Calculations on Ta₃Ga (#223) with r²SCAN yield a cell volume per atom of 17.2 A^3/atom.
With GGA-PBEsol, we obtain for ordered Hf₀.₈Zr₀.₂N (#166) a cell volume per atom of 11.4 A^3/atom.
With GGA-PBEsol, we obtain for rhombohedral germanium(II) telluride a cell volume per atom of 26.2 A^3/atom. Measurements on GeTe (Fm-3m) find a volume of 27.16 Å³/atom (diffraction).
With GFN1-xTB (tight binding), we obtain for InAl5P6 (Cm) a cell volume per atom of 22.3 A^3/atom.
Calculations on iron monoselenide (FeSe) (#129) with rev-vdW-DF2 (remark: doubtful) yield a cell volume per atom of 18.1 A^3/atom. In the lab, it shows a volume of 19.65 Å³/atom (293 K, diffraction).
With r²SCAN, we obtain for fcc Fe (Fm-3m) (remark: not the ground state; doubtful) a cell volume per atom of 12.2 A^3/atom. As measured, Fe (Fm-3m) has a volume of 11.58 Å³/atom (diffraction).
Calculations on ZrTaSiGe (#25) (at 8 GPa) with MS2 yield a cell volume per atom of 16.3 A^3/atom.
With GGA-PBE, we obtain for Ba3Fe4Ge16 (I4/mmm) a cell volume per atom of 20.2 A^3/atom.
With PET-OMat-S+D3(BJ) (machine-learned potential), we obtain for HfSnS₂Se₂ (#156) (+1.5% biaxial strain in the (0001) plane) a cell volume per atom of 24.0 A^3/atom.
With GGA-PBEsol, we obtain for Sc₃GaAl₂N₆ (#8) a cell volume per atom of 12.2 A^3/atom.
With PET-OMAD-S (machine-learned potential), we obtain for Ta2VMoP4 (Pm) a cell volume per atom of 14.7 A^3/atom.
Calculations on FeB-type HfSi (Pnma) (-0.5% uniaxial strain along [100]) with GGA-PBE yield a cell volume per atom of 17.1 A^3/atom. Experimentally, unstrained HfSi (Pnma) has a volume of 16.97 Å³/atom (diffraction).
Calculations on Mg2Pb3Se5 (I4/mmm) (-0.8% uniaxial strain along [100]) with PET-OMat-S (machine-learned potential) yield a cell volume per atom of 26.8 A^3/atom.
With GGA-PBEsol, we obtain for PdNiSi₂ (#31) (-2.4% uniaxial strain along [010]) a cell volume per atom of 13.1 A^3/atom.
Calculations on In2GaSe3 (C2/m) (-4.5% biaxial strain in the (001) plane) with PBE+D3(BJ) yield a cell volume per atom of 25.4 A^3/atom.
Calculations on TiTa (Cmmm) (+1% biaxial strain in the (001) plane) with SevenNet-0 (machine-learned potential) yield a cell volume per atom of 17.8 A^3/atom.
Calculations on SiIn (#119) (at 1 GPa) with GGA-PBEsol yield a cell volume per atom of 20.3 A^3/atom.
With MACE-MPA-0 (machine-learned potential), we obtain for metallic silver (Ag) (#166) (at 4 GPa) a cell volume per atom of 17.3 A^3/atom. Measurements on Ag (Fm-3m) at ambient pressure find a volume of 17.06 Å³/atom (diffraction).
Calculations on α′-NaV₂O₅ (at 3 GPa) with GGA-PBEsol yield a cell volume per atom of 11.3 A^3/atom. In experiments on NaV2O5 (Pmmn) at ambient pressure, the volume is 12.12 Å³/atom (diffraction).
With PET-OMAD-S (machine-learned potential), we obtain for TiTa₅C₆ (#164) a cell volume per atom of 10.8 A^3/atom.
Calculations on Ta₄MnS₈ (#194) with GGA-PBE yield a cell volume per atom of 18.6 A^3/atom.
With revPBE, we obtain for HfSnO₄ (#88) a cell volume per atom of 11.9 A^3/atom.
With SevenNet-l3i5 (machine-learned potential), we obtain for Ca3HgO4 (P4/mmm) a cell volume per atom of 14.4 A^3/atom.
Calculations on B1 barium monoselenide with PET-OMat-S (machine-learned potential) yield a cell volume per atom of 37.4 A^3/atom. Experiment gives it a volume of 35.94 Å³/atom (diffraction).
Calculations on rock-salt cadmium(II) telluride with RPBE yield a cell volume per atom of 30.0 A^3/atom. As measured, CdTe (F-43m) has a volume of 34.01 Å³/atom (diffraction).
With DFT-LDA, we obtain for La4Y2O9 (C2/m) (+1.6% biaxial strain in the (001) plane) a cell volume per atom of 15.0 A^3/atom.
Calculations on Ge₅Si₇ (#156) (+2% uniaxial strain along [1-100]) with Tersoff (force field) yield a cell volume per atom of 21.3 A^3/atom.
With LAK, we obtain for YNiC₂ (#38) a cell volume per atom of 12.5 A^3/atom.
With PET-OMat-S (machine-learned potential), we obtain for MnCo₃ (#123) a cell volume per atom of 11.4 A^3/atom.
With GGA-PBEsol, we obtain for Ga₃P₂As (#44) a cell volume per atom of 20.9 A^3/atom.
Calculations on WC-type chromium monocarbide (-1% biaxial strain in the (0001) plane) with rSCAN yield a cell volume per atom of 8.0 A^3/atom.
With GGA-PBEsol, we obtain for SnGeN2 (Ima2) a cell volume per atom of 13.8 A^3/atom.